DFT results

formula & symmetry & system & method & result & lab value \\
\hline
Au2B & P63/mmc & - & AM05 & average DOS within approximately ±0.2 eV of the Fermi level 0.286 states/eV per atom & - \\
Co4MoTi5 & P4/mmm, tetragonal & +0.75% equibiaxial strain in (110) & r2SCAN & average DOS within approximately ±0.2 eV of the Fermi level 0.999 states/eV per atom; E_strained − E_unstrained 1.237 meV/atom; average in-plane normal stress (+ tensile, − compressive) 1.881 GPa & - \\
NbRh2Al3 & P4/mmm & - & PBEsol & average DOS within approximately ±0.2 eV of the Fermi level 0.380 states/eV per atom; VRH shear modulus G 93.08 GPa; aggregate Young's modulus Y (VRH) 239.3 GPa; elastic stiffness constant C11 309.9 GPa; elastic stiffness constant C12 123.0 GPa; elastic stiffness constant C13 140.2 GPa & - \\
ZnInYLa & F-43m, cubic & - & HSE06 & average DOS within approximately ±0.2 eV of the Fermi level 0.580 states/eV per atom; mean magnitude of the group velocity on the Fermi surface 4.047 10⁵ m/s & - \\
Pt3Se4Te2 & P3m1, trigonal & - & HSEsol & average DOS within approximately ±0.2 eV of the Fermi level 0.221 states/eV per atom & - \\
CuLuSi & P6_3/mmc, hexagonal & - & vdW-DF-cx & average DOS within approximately ±0.2 eV of the Fermi level 0.391 states/eV per atom & - \\
TiTa2B4 & Immm & - & HSEsol & average DOS within approximately ±0.2 eV of the Fermi level 0.144 states/eV per atom & - \\
GaCuNiPd & I-4m2, tetragonal & - & TPSS & average DOS within approximately ±0.2 eV of the Fermi level 0.292 states/eV per atom; mean magnitude of the group velocity on the Fermi surface 8.121 10⁵ m/s & - \\
Ir3Ru & Pm-3m, cubic & - & PBEsol & average DOS within approximately ±0.2 eV of the Fermi level 0.906 states/eV per atom; mean magnitude of the group velocity on the Fermi surface 6.519 10⁵ m/s; intraband plasma frequency ω_p (isotropic average) 10.10 eV; ρ_0λ averaged over transport directions 3.918 10⁻¹⁶ Ω m²; ΔE relative to I4/mmm -1.26 meV/atom & - \\
Al3Ni2Pt & P4/mmm, tetragonal & - & r2SCAN+rVV10 & average DOS within approximately ±0.2 eV of the Fermi level 0.368 states/eV per atom & - \\
InAgHf2 & P4/mmm, tetragonal & - & WC & average DOS within approximately ±0.2 eV of the Fermi level 0.731 states/eV per atom; mean magnitude of the group velocity on the Fermi surface 3.998 10⁵ m/s & - \\
Al2PtIr & Fm-3m, cubic & - & r2SCAN & average DOS within approximately ±0.2 eV of the Fermi level 0.568 states/eV per atom; mean magnitude of the group velocity on the Fermi surface 5.349 10⁵ m/s; intraband plasma frequency ω_p (isotropic average) 6.532 eV; ρ_0λ averaged over transport directions 8.135 10⁻¹⁶ Ω m² & - \\
Pt3YGe & P4mm, tetragonal & - & GAM & average DOS within approximately ±0.2 eV of the Fermi level 0.359 states/eV per atom & - \\
ZnAl & Cm, monoclinic & using the AlCu cell parameters & r2SCAN+SOC & average DOS within approximately ±0.2 eV of the Fermi level 0.316 states/eV per atom & - \\
In3CuSr2 & Cm, monoclinic & using the Sr2AuIn3 cell parameters & PBEsol & average DOS within approximately ±0.2 eV of the Fermi level 0.544 states/eV per atom; intraband plasma frequency ω_p (isotropic average) 3.328 eV; ρ_0λ averaged over transport directions 22.07 10⁻¹⁶ Ω m² & - \\
AgNi2Cr & P4/mmm, tetragonal & - & LDA & average DOS within approximately ±0.2 eV of the Fermi level 0.891 states/eV per atom; mean magnitude of the group velocity on the Fermi surface 3.332 10⁵ m/s & - \\
GdTeSe2O & P4/nmm, tetragonal & - & HSE06 & average DOS within approximately ±0.2 eV of the Fermi level 0.116 states/eV per atom; spin polarisation of the electronic states near the Fermi level 0.18 %; maximum site-projected spin moment 6.881 μ_B & - \\
PtZrGeSi & Pmn2_1, orthorhombic & - & HSE12s & average DOS within approximately ±0.2 eV of the Fermi level 0.232 states/eV per atom & - \\
BiAuOS & Cmme, orthorhombic & - & WC & average DOS within approximately ±0.2 eV of the Fermi level 0.043 states/eV per atom & - \\
Cu4Pt & I4/m, tetragonal & - & r2SCAN & average DOS within approximately ±0.2 eV of the Fermi level 0.312 states/eV per atom & - \\
Sn4SiGe5 & Imm2 & -3% biaxial strain in the (010) plane, other dimensions held & PBEsol & average DOS within approximately ±0.2 eV of the Fermi level 0.090 states/eV per atom; E_strained − E_unstrained 20.81 meV/atom; average in-plane normal stress (+ tensile, − compressive) -4.380 GPa & - \\
AlCu2LaMg & I-4m2, tetragonal & - & optB88-vdW & average DOS within approximately ±0.2 eV of the Fermi level 0.819 states/eV per atom & - \\
Rh & P6_3/mmc, hexagonal & -1% equibiaxial strain in (0001) & PBEsol & average DOS within approximately ±0.2 eV of the Fermi level 1.410 states/eV per atom; mean magnitude of the group velocity on the Fermi surface 4.346 10⁵ m/s; intraband plasma frequency ω_p (isotropic average) 8.480 eV; basal-plane Drude plasma energy ħω_p 8.440 eV; Drude plasma energy ħω_p along the c axis 8.560 eV; ρ_0λ averaged over transport directions 3.888 10⁻¹⁶ Ω m² & Rh (Fm-3m): product of resistivity and mean free path = 4.5 10⁻¹⁶ Ω m² (film, by Fuchs' model, Fuchs-Sondheimer fit of resistivity against thickness); unstrained Rh (Fm-3m): plasma energy = 4.16 eV (from infrared Drude fit, optical), plasma energy = 5.19 eV (from infrared Drude fit, optical) \\
Zn2Au2Pd & R-3m, rhombohedral & at 1.5 gigapascals & MS0 & average DOS within approximately ±0.2 eV of the Fermi level 0.203 states/eV per atom & - \\
MnFe2Al3 & P4/mmm & - & PBEsol & average DOS within approximately ±0.2 eV of the Fermi level 0.922 states/eV per atom; spin polarisation of the electronic states near the Fermi level -68.44 %; VRH shear modulus G 99.64 GPa; aggregate Young's modulus Y (VRH) 251.3 GPa; elastic stiffness constant C11 257.6 GPa; elastic stiffness constant C12 131.9 GPa & - \\
PtIrSm & Imma, orthorhombic & using the LaIrPt cell parameters & PBEsol & average DOS within approximately ±0.2 eV of the Fermi level 3.747 states/eV per atom; spin polarisation of the electronic states near the Fermi level 88.48 %; maximum site-projected spin moment 5.561 μ_B & - \\
ZnAgAu2 & P4/mmm, tetragonal & - & LDA & average DOS within approximately ±0.2 eV of the Fermi level 0.252 states/eV per atom & - \\
Ta2Hf & P-6m2, hexagonal & - & LDA & average DOS within approximately ±0.2 eV of the Fermi level 1.173 states/eV per atom; mean magnitude of the group velocity on the Fermi surface 3.528 10⁵ m/s & - \\
InNiRhLi & F-43m, cubic & - & HSE06 & average DOS within approximately ±0.2 eV of the Fermi level 0.299 states/eV per atom; mean magnitude of the group velocity on the Fermi surface 6.829 10⁵ m/s; VRH shear modulus G 47.98 GPa; aggregate Young's modulus Y (VRH) 127.7 GPa; elastic stiffness constant C11 166.9 GPa; elastic stiffness constant C12 105.4 GPa & - \\
AlCu2Ni & I4/mmm, tetragonal & - & HSE06 & average DOS within approximately ±0.2 eV of the Fermi level 0.314 states/eV per atom; mean magnitude of the group velocity on the Fermi surface 9.558 10⁵ m/s & - \\
InTi2 & P6_3/mmc, hexagonal & - & vdW-DF3-opt2 & average DOS within approximately ±0.2 eV of the Fermi level 1.347 states/eV per atom & - \\
B19 PtTi & Pmma, orthorhombic & +2% equibiaxial strain in (001), other strain components zero & r2SCAN & average DOS within approximately ±0.2 eV of the Fermi level 0.927 states/eV per atom; mean magnitude of the group velocity on the Fermi surface 3.421 10⁵ m/s; E_strained − E_unstrained 18.25 meV/atom; average in-plane normal stress (+ tensile, − compressive) 8.881 GPa & - \\